Calculated properties

alpha-Pd3Nb was studied in DFT (r2SCAN), where its formation enthalpy equals -0.45 eV/atom.
Within DFT (LDA), Hf2CN (P-6m2) is found to have a formation enthalpy of -1.62 eV/atom.
Within PBEsol+SOC, LiI (Fm-3m) (remark: doubtful: it includes the strain energy of another functional's geometry) is found to have a formation enthalpy of -1.36 eV/atom. In the lab, LiI (Fm-3m) shows a formation enthalpy of -64.6 kcal/mol (NaCl type, 298 K).
Zr2HfC (P63/mmc) was studied in DFT-PBEsol, where its formation enthalpy equals -0.47 eV/atom.
B2 AlCo (Pm-3m) was studied in DFT (r2SCAN), where its formation enthalpy equals -0.55 eV/atom. As measured, AlCo (Pm-3m) has a formation enthalpy of -26.4 kcal/mol (298 K).
InYNAs (P3m1) was studied in DFT-PBEsol, where its formation enthalpy equals -0.74 eV/atom.
CsCl-type RuSc was studied in PBEsol+SOC, where its formation enthalpy equals -0.49 eV/atom. As measured, RuSc (Pm-3m) has a formation enthalpy of -89 kJ/mol, or -0.461 eV per atom (give or take 0.023, by direct synthesis calorimetry).
Within DFT (r2SCAN), Cu2AgNi (I4/mmm) is found to have a formation enthalpy of 0.16 eV/atom.